Simulation summary

Measurements on BaS3 (P-421m) find a band gap of 2.6 eV (film, 295 K, optical transmission). At the HISS level, BaS3 in P-421m shows a computed bandgap energy of 2.95 eV. In experiments on ZrS2 (P-3m1), the band gap is 1.78 eV (single crystal, optical absorption). At the HISS level, ZrS2 in P21/m shows a computed bandgap energy of 2.24 eV.